Within PET-OMAD-S (machine-learned potential), Ba2CdO6Se [Fm-3m] is found to have a longitudinal wave velocity of the polycrystalline aggregate of 5.556 km/s, a transverse sound velocity v_t of the polycrystalline aggregate of 3.041 km/s and a Debye temperature Θ_D from the average sound velocity of 423.7 K.

AgAl3Au5Zr3 [Imm2] was studied in GGA-PBEsol, where its mean density of states in a window of roughly ±0.4 eV centred on E_F equals 0.356 states/eV per atom, its polycrystalline shear modulus in the Voigt-Reuss-Hill approximation equals 24.09 GPa, its modulus of elasticity (Hill average) equals 68.49 GPa, its ν_H equals 0.422, its longitudinal wave velocity of the polycrystalline aggregate equals 3.968 km/s and its transverse sound velocity v_t of the polycrystalline aggregate equals 1.460 km/s.

Within r2SCAN+rVV10, PtS4Se2Ti2 [P3m1] is found to have a mean density of states in a window of roughly ±0.2 eV centred on E_F of 0.134 states/eV per atom.

Within GGA-PBEsol, C2NbTa [I41/amd] is found to have a cell volume per atom of 11 A^3/atom.

Within r²SCAN, Al2Co2GeSi [Imma] (remark: doubtful: the cells may be in different spin or electronic states, so their differences needn't come from the stated change) is found to have a ΔE_mix vs. P4/nmm CoAlGe and P4/nmm CoAlSi of -6.455 meV/atom.

Within MACE-MPA-0 (machine-learned potential), RuNi2Cu [P-6m2] is found to have a polycrystalline shear modulus in the Voigt-Reuss-Hill approximation of 81.31 GPa, a modulus of elasticity (Hill average) of 212.7 GPa, an elastic tensor component C11 of 303.6 GPa, an elastic tensor component C12 of 144.2 GPa, an elastic tensor component C13 of 106.2 GPa and an elastic tensor component C33 of 341.2 GPa.

Within GGA-PBEsol, Ir7Ta [Fm-3m] is found to have a cell volume per atom of 14 A^3/atom.

Within r²SCAN, Pd2W [Immm] is found to have a mean density of states in a window of roughly ±0.2 eV centred on E_F of 0.544 states/eV per atom, an average Fermi velocity of 5.214 10⁵ m/s, an intraband plasma frequency ω_p (isotropic average) of 5.510 eV and a direction-averaged ρλ of 9.906 10⁻¹⁶ Ω m².

Within GGA-PBEsol, Ag2TlPO4 [I-42m] (on the lattice of Na2TlPO4) is found to have a calculated minimum direct band gap of 1.840 eV.

Within HSE, AgCaF6Y [P3] is found to have a calculated electronic band gap of 5.5 eV.

BiInS3 [P21/m] was studied in r²SCAN, where its formation energy from the elements equals -0.6 eV/atom.

F6InNb [Fm-3m] was studied in GGA-PBEsol, where its lowest ω_opt(Γ) (< 0 if imaginary) equals -30.55 cm⁻¹, its mean electronic dielectric constant ε_∞ equals 2.193, its mean long-wavelength refractive index equals 1.481 and its birefringence (n_e − n_o) equals 0.000.

Within HSE, Ge2C3 [C2/m] (remark: doubtful: two programs disagree under PBEsol) is found to have a calculated electronic band gap of 1.3 eV.

Within DFT-LDA, VNiC [P-62m] (remark: doubtful: it includes the strain energy of another functional's geometry) is found to have a formation energy from the elements of -0.2 eV/atom.

LuO2Rb [P63/mmc] was studied in GGA-PBEsol, where its elastic tensor component C33 equals 172.7 GPa, its elastic tensor component C44 equals 33.92 GPa, its ν_H equals 0.255, its longitudinal wave velocity of the polycrystalline aggregate equals 4.642 km/s, its transverse sound velocity v_t of the polycrystalline aggregate equals 2.664 km/s and its Debye temperature Θ_D from the average sound velocity equals 350.3 K.

Within r²SCAN, BePbSn2Te4 [P2/m] is found to have a mean density of states in a window of roughly ±0.2 eV centred on E_F of 0.084 states/eV per atom.

Within HSE, Y2Se3 [R-3c] is found to have a cell volume per atom of 29 A^3/atom.

In the lab, O3SiZn (ilmenite) shows a bulk modulus of 216 GPa (K' assumed 4, static compression XRD). Within GGA-PBEsol, O3SiZn [R3c] is found to have a bulk modulus B_0 of 250 GPa.

Ra3Se4Sr [Cmmm] was studied in r²SCAN (remark: without LO-TO splitting), where its ω_max(Γ) equals 143 cm⁻¹.

Within r²SCAN, Ba2Cd2OP2 [I4/mmm] is found to have a mass per unit volume of 5.558 g/cc, a nearest-neighbor distance averaged over all atoms of 2.600 Å, a lattice constant a of 4.590 Å, a cell parameter along the c axis of 16.38 Å and a mean distance between the cadmium site and the 2 closest atoms of 2.295 Å.

Experiment gives unstrained O3W (P21/c) a volume of 13.22 Å³/atom (diffraction). Within MACE-MPA-0 (machine-learned potential), O3W [P-421m] (+1.5% (001) biaxial strain) (remark: doubtful) is found to have a cell volume per atom of 15 A^3/atom.

Within r2SCAN+D3(BJ), Bi2CaO6Zr [R3] is found to have an effective mass of electrons of 0.92 m_0.

AuGaHf [F-43m] was studied in r2SCAN-L, where its effective mass of electrons equals 0.42 m_0.

As measured, Ga2Ru (Fddd) has a band gap of 0.42 eV. Within HSE, Ga2Ru [Fddd] is found to have a calculated electronic band gap of 0.6 eV.